Q: What does DFT-r2SCAN give for Mn3BN3 in P4/mmm (at the lattice parameters of Zn3BN3)?
A: The net magnetization is 1.83 μB per atom.

Q: What does rSCAN give for NiPt in Imm2?
A: The net magnetization is 0.60 μB per atom.
Measurements on NiPt (disordered, Fm-3m) find a saturation moment per atom of 0.25 μB (disordered, vibrating sample magnetometer).

Q: What does DFT (LDA) give for PtVSi in P63/mmc?
A: The net magnetization is 0.03 μB per atom.

Q: What does DFT-PBEsol give for Cs2NiO2 in I4/mmm?
A: The net magnetization is 0.40 μB per atom.

Task: estimate the SCAN result for BiRuLa2O6 in R3 (at 2.5 GPa).
Answer: net magnetization 0.10 μB per atom

Task: estimate the DFT-PBEsol result for Mn3Se2Te in P3m1 (on the lattice of Cu3Se2Te).
Answer: net magnetization 1.51 μB per atom

Task: estimate the RPBE result for Fe2Co4PbSi in R-3m (+0.5% biaxial strain in the (0001) plane).
Answer: net magnetization 1.24 μB per atom

Q: What does WC give for FeNi5 in P-3m1 (at 6 GPa)?
A: The net magnetization is 0.95 μB per atom.

Task: estimate the PBE+U result for Rb2NaFeF5 in P4/mbm.
Answer: net magnetization 0.44 μB per atom

Task: estimate the DFT-PBEsol result for CuCrO2 in C2/m (on the lattice of PdCrO2).
Answer: net magnetization 0.00 μB per atom

Task: estimate the PBE+U result for Sr2GdAs2P4 in P2_1/c.
Answer: net magnetization 0.84 μB per atom

Task: estimate the WC result for Sr2TiRuO6 in P4/mbm (+1% equibiaxial strain in (001)).
Answer: net magnetization 0.16 μB per atom

Q: What does DFT-PBE give for Fe3NiB4 in Pm (+0.8% equibiaxial strain in (010))?
A: The net magnetization is 0.33 μB per atom.

Q: What does DFT-PBE give for LaScCr2O6 in R3 (at 5 GPa)?
A: The net magnetization is 0.00 μB per atom.

Q: What does vdW-DF give for Co3Ni4Cu3 in P3m1 ((0001)-plane biaxial strain: -3%, cell clamped out of plane)?
A: The net magnetization is 0.63 μB per atom.

Task: estimate the PBE+U result for Ag2NiCrF7 in Imma.
Answer: net magnetization 0.46 μB per atom

Task: estimate the DFT-PBE result for Mn2SSe in R-3m (magnetic moments reversed on every other (10-10) plane).
Answer: net magnetization 0.00 μB per atom

Task: estimate the PBE+U result for EuYGaSi3 in Pnma.
Answer: net magnetization 1.17 μB per atom

Task: estimate the DFT-PBEsol result for CrNi3 in R-3m (-3.6% biaxial strain in the (0001) plane, other dimensions held).
Answer: net magnetization 0.25 μB per atom

Q: What does PBE+U give for Mn2P3O10 in P2_1/m?
A: The net magnetization is 0.60 μB per atom.

Q: What does DFT-r2SCAN give for Al2MnNi in P4/mmm?
A: The net magnetization is 0.68 μB per atom.
When Ni0.5Mn0.5Al (alloy, Pm-3m) is measured, the saturation moment per atom is 0.385 μB (4 K, vibrating sample magnetometry).

Q: What does DFT-PBE give for CoAu3AgCd3 in P4mm ([001] axis strained uniaxially by -0.8%)?
A: The net magnetization is 0.18 μB per atom.

Q: What does RPBE give for CoAg in R-3m (ferromagnetic)?
A: The net magnetization is 0.89 μB per atom.

Q: What does DFT-PBEsol give for Mo2IrCo in P3m1?
A: The net magnetization is 0.15 μB per atom.